Calculated properties

formula; symmetry; system; measured; theory; remark; result
L10 PtCo; -; -; ordered moment = 1.7 μB (for Co, on a powder); DFT-PBE; -; "DOS within ~0.2 eV of EF 1.129 states/eV per atom; average Fermi velocity 3.798 10⁵ m/s; degree of spin polarisation around EF -64.21 %; maximum spin magnetic moment on a single atom 1.953 Bohr magnetons"
RuMo; No. 187; (11-20) facet, 4.1 Å thick film; -; DFT-PBEsol; -; DOS within ~0.2 eV of EF 1.341 states/eV per atom
Ni3Fe2; -; (100) thin film, t_film ≈ 7 Å, surface ∥ parent {211}_cubic, outermost Fe → Pd; -; DFT-PBEsol; -; "DOS within ~0.2 eV of EF 1.077 states/eV per atom; degree of spin polarisation around EF -63.95 %; maximum spin magnetic moment on a single atom 2.632 Bohr magnetons"
bcc niobium; -; (001) facet, 13.2 Å thick film; -; DFT-PBE; -; DOS within ~0.2 eV of EF 1.099 states/eV per atom
AuCu2Sn; Cmcm; (001) surface, 8.8 Å film; -; DFT-PBEsol; -; DOS within ~0.2 eV of EF 0.313 states/eV per atom
MoTiN2; No. 164; (10-10) facet, 7.4 Å thick film; -; AM05; -; DOS within ~0.2 eV of EF 0.557 states/eV per atom
Ga2CO; No. 160; -; -; DFT-r2SCAN; -; DOS within ~0.2 eV of EF 0.108 states/eV per atom
TaN (tantalum nitride); No. 194; (10-10) facet, 10.0 Å thick film; -; DFT-PBEsol; -; DOS within ~0.2 eV of EF 0.372 states/eV per atom
Ta2HfO6; No. 164; (10-10) facet, 12.6 Å thick film; -; DFT-PBE; -; DOS within ~0.2 eV of EF 0.384 states/eV per atom
FeRuCTe; No. 31; -; -; DFT-PBE; -; "DOS within ~0.2 eV of EF 0.789 states/eV per atom; degree of spin polarisation around EF -37.71 %; maximum spin magnetic moment on a single atom 1.573 Bohr magnetons"
tetragonal PdBi2; -; atomically thin sheet, 4-layer-thick film; -; vdW-DF-cx; -; DOS within ~0.2 eV of EF 0.405 states/eV per atom
FeNi; No. 187; (11-20) facet, 8.6 Å thick film; -; DFT-PBEsol; -; "DOS within ~0.2 eV of EF 0.929 states/eV per atom; maximum spin magnetic moment on a single atom 2.915 Bohr magnetons"
ReNbSi; No. 189; (10-10) facet, 11.8 Å thick film; -; DFT-r2SCAN; -; DOS within ~0.2 eV of EF 0.434 states/eV per atom
NbSSe; No. 156; atomically thin sheet, 1 layer thick; -; DFT-PBE; -; DOS within ~0.2 eV of EF 0.680 states/eV per atom
Ag; -; (0001) film, about 7 Å thick, with In for the outermost Ag; -; DFT-PBEsol; doubtful; DOS within ~0.2 eV of EF 0.307 states/eV per atom
GaInAl2Te3Se; No. 71; -; -; DFT-r2SCAN; -; DOS within ~0.2 eV of EF 0.379 states/eV per atom